According to DFT (LDA), ordered GaTe0.5S0.5 (R-3m) (biaxially strained by +0.5% in the (10-10) plane) has a density of electronic states g(E) within roughly 0.2 eV on either side of the Fermi level of 0.439 states/eV per atom, a ⟨vF⟩ of 8.233 10⁵ m/s, a strain energy Es of 0.392 meV atom⁻¹ and an average in-plane normal stress (+ tensile, − compressive) of 0.508 GPa.

At the revPBE level, an atomically thin sheet of Fe2PSbSe6 (in-plane strain: +6%, biaxial) shows a density of electronic states g(E) within roughly 0.2 eV on either side of the Fermi level of 0.593 states/eV per atom, a degree of spin polarisation around EF of -86.11 % and a largest local magnetic moment (spin contribution) of 0.941 μB.

As measured, Ru (P63/mmc) has a Young's modulus of 414 GPa (annealed). As measured, Ru (hcp, P63/mmc) has a shear modulus of 170 GPa (298 K, annealed). According to BLYP, face-centered cubic ruthenium has a density of electronic states g(E) within roughly 0.2 eV on either side of the Fermi level of 1.226 states/eV per atom, a ⟨vF⟩ of 6.336 10⁵ m/s, a Voigt–Reuss–Hill shear modulus of 153.2 GPa, a VRH Young's modulus of 385.0 GPa, an elastic stiffness constant C11 of 401.9 GPa and an elastic stiffness constant C12 of 194.7 GPa.

At the DFT-r2SCAN level, CuIn (Pm-3m) shows a density of electronic states g(E) within roughly 0.2 eV on either side of the Fermi level of 0.382 states/eV per atom and a ⟨vF⟩ of 10.88 10⁵ m/s.

At the DFT-r2SCAN level, NbO4Ti (Cmmm) (-0.75% uniaxial deformation along [100]) shows a density of electronic states g(E) within roughly 0.2 eV on either side of the Fermi level of 0.564 states/eV per atom, a strain energy Es of 0.890 meV atom⁻¹ and a stress along the uniaxial loading direction (positive for tension) of -3.428 GPa.

According to revPBE, alpha′-Ag3In (Pm-3m) (remark: doubtful) has a density of electronic states g(E) within roughly 0.2 eV on either side of the Fermi level of 0.326 states/eV per atom.

According to DFT (LDA), PbS2Se2W (P2/m) (-1.6% uniaxial deformation along [001]) (remark: doubtful) has a density of electronic states g(E) within roughly 0.2 eV on either side of the Fermi level of 0.342 states/eV per atom.

At the DFT-PBEsol level, CuHg2Zr (F-43m) (biaxially strained by +1% in the (001) plane) shows a density of electronic states g(E) within roughly 0.2 eV on either side of the Fermi level of 0.404 states/eV per atom, a ⟨vF⟩ of 5.774 10⁵ m/s and a strain energy Es of 0.461 meV atom⁻¹.

At the DFT-PBE level, PbSb (P4/mmm) shows a density of electronic states g(E) within roughly 0.2 eV on either side of the Fermi level of 0.654 states/eV per atom.

According to DFT-PBE, C2TaTi (P-6m2) has a density of electronic states g(E) within roughly 0.2 eV on either side of the Fermi level of 0.305 states/eV per atom and a ⟨vF⟩ of 5.794 10⁵ m/s.

According to DFT-r2SCAN, AuGeMg2 (F-43m) (in the Mg2CuGe lattice) has a density of electronic states g(E) within roughly 0.2 eV on either side of the Fermi level of 0.479 states/eV per atom and a ⟨vF⟩ of 8.170 10⁵ m/s.

According to DFT-PBE, β′-AgZn (Pm-3m) (+1.5% uniaxial deformation along [110]) has a density of electronic states g(E) within roughly 0.2 eV on either side of the Fermi level of 0.254 states/eV per atom and a ⟨vF⟩ of 13.98 10⁵ m/s.

At the DFT-PBE level, Al3Cu2Ru5 (P2/m) (under an applied pressure of 10 GPa) shows a density of electronic states g(E) within roughly 0.2 eV on either side of the Fermi level of 0.983 states/eV per atom.

At the DFT-r2SCAN level, CuAu-type BiNa (under an applied pressure of 1.5 GPa) shows a density of electronic states g(E) within roughly 0.2 eV on either side of the Fermi level of 0.325 states/eV per atom and a ⟨vF⟩ of 11.82 10⁵ m/s.

According to DFT-PBEsol, LaSi2Ti (Pmn21) has a density of electronic states g(E) within roughly 0.2 eV on either side of the Fermi level of 0.659 states/eV per atom.

At the DFT-PBEsol level, Au5Sb (R32) (biaxially strained by +1.6% in the (0001) plane) (remark: doubtful) shows a density of electronic states g(E) within roughly 0.2 eV on either side of the Fermi level of 0.246 states/eV per atom and a strain energy Es of 2.449 meV atom⁻¹.

According to optB88-vdW, N3Ti2Zr (P-3m1) has a density of electronic states g(E) within roughly 0.2 eV on either side of the Fermi level of 0.385 states/eV per atom.

According to DFT-PBE, B2 RuZr (Pm-3m) (under an applied pressure of 4 GPa) has a density of electronic states g(E) within roughly 0.2 eV on either side of the Fermi level of 0.296 states/eV per atom.

According to DFT-PBEsol, an atomically thin sheet of tantalum ditelluride has a density of electronic states g(E) within roughly 0.2 eV on either side of the Fermi level of 0.677 states/eV per atom.

At the DFT-PBE level, Au2Sn (P63/mmc) shows a density of electronic states g(E) within roughly 0.2 eV on either side of the Fermi level of 0.350 states/eV per atom.

In experiments on Fe0.5Ni0.5 (alloy, Fm-3m), the ordered moment is 2.54 μB (single crystal, for Fe, 300 K, disordered, neutron scattering). At the DFT-PBE level, FeNi (R-3m) shows a density of electronic states g(E) within roughly 0.2 eV on either side of the Fermi level of 0.914 states/eV per atom, a ⟨vF⟩ of 3.434 10⁵ m/s, a degree of spin polarisation around EF of -61.37 %, a largest local magnetic moment (spin contribution) of 2.564 μB and a total energy with respect to the CsCl structure type of -73.59 meV atom⁻¹.

At the DFT-PBEsol level, Hf4ZrC5 (R-3m) (-2.25% biaxial strain in the (0001) plane) shows a density of electronic states g(E) within roughly 0.2 eV on either side of the Fermi level of 0.143 states/eV per atom, a strain energy Es of 22.05 meV atom⁻¹ and an average in-plane normal stress (+ tensile, − compressive) of -13.06 GPa.

According to DFT (LDA), Au3CuSn4 (P2/m) has a density of electronic states g(E) within roughly 0.2 eV on either side of the Fermi level of 0.342 states/eV per atom.

In the lab, CoPd (phase not stated) shows an ordered moment of 2 μB (for Co, neutron diffraction). At the DFT-PBE level, CoPd (P3m1) shows a density of electronic states g(E) within roughly 0.2 eV on either side of the Fermi level of 1.034 states/eV per atom, a degree of spin polarisation around EF of -69.87 % and a largest local magnetic moment (spin contribution) of 2.044 μB.

According to PBE+rVV10L, FePd4 (R-3m) has a density of electronic states g(E) within roughly 0.2 eV on either side of the Fermi level of 1.192 states/eV per atom, a degree of spin polarisation around EF of -27.00 % and a largest local magnetic moment (spin contribution) of 3.049 μB.

At the DFT-PBE level, NbO4Ru (Cmmm) shows a density of electronic states g(E) within roughly 0.2 eV on either side of the Fermi level of 0.569 states/eV per atom, a degree of spin polarisation around EF of -44.61 % and a largest local magnetic moment (spin contribution) of 0.796 μB.

At the DFT-PBEsol level, ordered Mg0.375Cd0.625 (P3m1) (uniaxial strain ∥ [1-100]: +3%, transverse dimensions constant) shows a density of electronic states g(E) within roughly 0.2 eV on either side of the Fermi level of 0.368 states/eV per atom and a stress along the uniaxial loading direction (positive for tension) of 1.885 GPa.

At the DFT-PBE level, Ni3Ag3Sn2 (Pm) (+3.6% biaxial strain in the (001) plane) shows a density of electronic states g(E) within roughly 0.2 eV on either side of the Fermi level of 0.473 states/eV per atom, a strain energy Es of 14.77 meV atom⁻¹ and an average in-plane normal stress (+ tensile, − compressive) of 3.797 GPa.

According to DFT (LDA), Si4CSn3 (Pm) (at 2 GPa) (remark: doubtful: the k-mesh, or the interpolation on it, may be too coarse) has a density of electronic states g(E) within roughly 0.2 eV on either side of the Fermi level of 0.213 states/eV per atom.

According to r²SCAN+rVV10, INbP (P-6m2) has a density of electronic states g(E) within roughly 0.2 eV on either side of the Fermi level of 0.841 states/eV per atom.

Measurements on unstrained NiMnSb (F-43m) find an ordered moment of 3.79 μB (for Mn, at 15 K, by polarised neutron scattering). At the DFT-PBE level, half-Heusler NiMnSb (F-43m) (+1.2% uniaxial strain along [001]) shows a density of electronic states g(E) within roughly 0.2 eV on either side of the Fermi level of 0.256 states/eV per atom, a ⟨vF⟩ of 7.825 10⁵ m/s, a degree of spin polarisation around EF of 93.54 %, a largest local magnetic moment (spin contribution) of 3.691 μB, a strain energy Es of 0.799 meV atom⁻¹ and a stress along the uniaxial loading direction (positive for tension) of 1.290 GPa.

According to DFT-PBEsol, delta-titanium hydride (Fm-3m) (-1.2% uniaxial deformation along [111]) has a density of electronic states g(E) within roughly 0.2 eV on either side of the Fermi level of 0.544 states/eV per atom, a ⟨vF⟩ of 1.977 10⁵ m/s, a strain energy Es of -0.321 meV atom⁻¹ and a stress along the uniaxial loading direction (positive for tension) of 0.566 GPa.